Computed values

BaMnWHfO6 (F-43m) by PBEsol => E$_{f}$ -1.91 eV per atom
defect chalcopyrite CdGa2Te4 (I-4) by PBEsol => calculated minimum direct energy gap 1.127 eV
Ge$_{2}$NBr, ultrathin sheet, on the lattice of Ge2NI by HSE06@PBE => calculated minimum direct energy gap 1.830 eV
zinc-blende CuCl (F-43m), +2% uniaxial strain along [001] by HSE06 => calculated VBM–CBM gap 2.43 eV [experiment: unstrained CuCl (F-43m): band gap = 3.4 eV]
YScInN$_{3}$ (Imm2) by PW91 => calculated minimum direct energy gap 1.535 eV
Nb$_{10}$Cr$_{3}$Si (P6$_{3}$/mmc) by PBE => calculated gap between occupied and unoccupied bands at the sampled k-points (may overestimate the band gap, reported as 0 below 0.1 eV) 0.00 eV
Co7Ni (Pmm2), -1.5% biaxial strain in the (001) plane by PET-OMat-S (machine-learned potential) => volume 10.5 A^3/atom
hcp Mg (P63/mmc) by TPSS => mean density of states in a window of roughly ±0.2 eV centred on E$_{F}$ 0.416 states/eV per atom